Simulation summary

WBi2O6(131) (No. 41) by r2SCAN+rVV10 => γ_surf 0.8 J/m²
Zn2Si2BiAs3 (No. 5) by perturbation theory (r2SCAN) => clamped-ion permittivity ε∞ used for AMSET transport calculations 13.6
ZrGeTe4 (No. 36) by optB86b-vdW => calculated density 6.32 g/cm³, energy relative to the most stable decomposition products -7 meV per atom
Ni12Mn3Ta (No. 229) by DFT (r2SCAN) => maximum local moment m_max 3.64 μB, saturation magnetization 1.06 T, abs((N_↑ − N_↓)/(N_↑ + N_↓)) at EF 24 %, ferromagnetic stabilization energy relative to the lowest competing magnetic order 46 meV per magnetic atom
TaNaS5 (No. 14) by r2SCANh => magnetic moment 0.0 μB per atom
magnesite (MgCO3) (No. 167) by DFT (r2SCAN) => bulk elastic modulus 117 GPa; vs measured: bulk modulus 102.8 GPa (magnesite, 298 K)
B6As (R-3m), (10-14) surface by r2SCAN+rVV10 (remark: may be polar) => γ_surf 3.0 J/m²
Sn3SrS4 (No. 6) by r2SCAN with independent particles and HSE06's gap => difference in optical absorption threshold between polarizations 0.41 eV, ε∞ (IPA) 10.52
Bi3TeO9B(11-20) (No. 173) by DFT (r2SCAN) => γ_surf 0.7 J/m²
2H-WS2 by optB86b-vdW => mean atomic volume 18 Å³/atom; vs measured: volume 17.68 Å³/atom (diffraction)
Ta2Ca2O7 (No. 227) by hybrid DFT (HSE06) => lattice contribution to the thermal conductivity at 300 K, maximum over all directions (Boltzmann transport, HSE06) 3.20 W/(m K)
Co5Sc6(010) (No. 71) by DFT (r2SCAN) => γ_surf 1.6 J/m²
LiNbO3-type SnMgO3, element: O by harmonic phonons in HSE06 (as a correction to r2SCAN's) => lowest ω_opt(Γ) from HSE06 (< 0 if imaginary) 195 cm-1, highest Γ-point phonon frequency without LO-TO splitting (HSE06) 715 cm-1, HSE06 frequency of the lowest cell-doubling zone-boundary mode (imaginary modes shown as negative) 120 cm-1, largest imaginary phonon frequency (HSE06, given as negative, 0 if none) 0 cm-1, maximum phonon frequency (HSE06) 733 cm-1, HSE06 mean phonon frequency ⟨ω⟩ 387 cm-1
Pd8Fe3 (No. 12) by DFT (r2SCAN) => calculated density 10.71 g/cm³, energy relative to the most stable decomposition products 7 meV per atom, cohesive energy 4.40 eV/atom, D(EF) 0.48 per eV per atom
infinite-layer NiNdO2 by DFT (r2SCAN) => calculated density 7.76 g/cm³, energy relative to the most stable decomposition products 167 meV per atom, D(EF) 0.16 per eV per atom
Ag2BaSiS4 (No. 121) by HSE06 with spin-orbit coupling where it matters, over all directions => average electron effective mass 0.27 mₑ